First-principles data

According to LDA, Te substituting for Br in RbKBrI in R3m (1 in 7) has a lattice parameter along the a axis of 4.816 Å, a c of 23.28 Å, an average of the 6 shortest interatomic distances from the doping site of 3.469 Å and a change in average atomic volume of 1.485 %.
At the PBEsol level, a neutral boron-site vacancy (v_B) (site 1 of 2) in VReB4 in P-6m2 (24-atom supercell) shows a density of states within about 0.4 eV of the Fermi energy of 0.354 states/eV per atom.
According to SevenNet-l3i5 (machine-learned potential), the (100) surface of ZrTiO4 in C2/m (15.6 Å film) has a surface energy of 0.72 J m-2.
According to PBE, ordered Sn0.25Ge0.75 in R3m has an average volume per atom of 27.0 Å3/atom.
At the PBE+D3(BJ) level, a sheet of Hg3AsSe4I in P63mc (2 layers) shows a calculated band gap of 1.24 eV. Experiment gives Hg3AsSe4I (P63mc) an optical gap of 2.13 eV (taken as an indirect gap, at an unstated temperature, from a Tauc plot of absorption, on a single crystal).
At the rSCAN level, Cu3TaSe2S2 in Cmm2 (remark: doubtful: it includes the strain energy of another functional's geometry) shows a ΔH_f of -0.68 eV/atom.
According to PBE, the (100) surface of MoP2 in C2/m (11.2 Å film) has a work function Φ of 4.64 eV.
According to r2SCAN+D3(BJ), a neutral copper interstitial (Cu_i) in ordered Ge0.5Si0.5O2 in I-4 (biaxial ε_∥ = -2% on (001), 30 atoms/cell) has a calculated largest gap near E_F of 1.281 eV and a calculated E_LUMO − E_HOMO of 0.000 eV.